Calculated properties

Formula	Space group	Case	Functional	Remark	Total magnetic moment per atom [μB per atom]	expt.
Co2 Ni1 Ti1	No. 123	+1.6% biaxial strain in the (100) plane	r2SCAN	doubtful	0.45	-
B2 CoFe	Pm-3m	+1% uniaxial strain along [111]	r2SCAN	-	2.39	unstrained Fe0.5Co0.5 (Pm-3m): saturation moment per atom 2.42 μB (magnetization)
Ir2RhCoAl4	P4/mmm	-	LDA	-	0.03	-
Fe3 O6 Ti1	No. 146	-	PBE	-	0.40	-
YbReMnSb2	P3m1	at 1 GPa	MS2	4f moments left out	0.60	-
Fe2 Mn2 Ni5 Pt1	No. 99	-1% uniaxial strain along [001]	PBE	-	1.60	-
Nb1 S4 Se4 V1 W2	No. 187	-	PBE+D3(BJ)	-	0.06	-
Co1 Mn1 Ni2	No. 47	-1.6% biaxial strain in the (001) plane	PBEsol	not the ground state	1.29	-
Nb1 O6 Ru1 Sr2	No. 87	-4.5% biaxial strain in the (001) plane	PBE	-	0.10	-
Fe2Pt	R32	-	WC	-	1.88	-
Mn1 Pd2	No. 62	+1.5% uniaxial strain along [001], other dimensions held	PBEsol	-	0.00	-
B1 Co3 La1 Ni1	No. 191	-	PBE	-	0.35	-
Cl6 Fe1 Sc1	-	2D slab, +1% biaxial strain in its plane	PW91	-	0.62	-
RuFe	Cmmm	-	LDA (VWN)	-	1.52	-
Fe7 W1	No. 229	+1.5% shear strain between [110] and [001]	LDA	-	1.68	-
MnPtAgGe	F-43m	-	PBE	-	1.04	-
Cu1 F6 K2 Ni1	No. 99	-	r2SCAN	-	0.00	-
Fe6 Ga1 Sn1	No. 187	at 7.5 GPa	PBEsol	-	1.61	-
Al1 B4 In1 Mn4	No. 65	spins alternating (001) planes	PBEsol	-	0.00	-
Fe1 Ni1 Sb6	No. 12	-	PBE	-	0.00	-
Fe1 Mn1 Ni1 Pt1	No. 47	-	PBE	not the ground state	1.42	-
Cr2HfCN2	I4/mmm	on the lattice of Ti2HfCN2	PBE	-	0.92	-
Co4 N1	No. 221	-	PBE	-	1.27	-
Cr1 F7 Na2 Pt1	No. 9	-	r2SCAN	-	0.18	-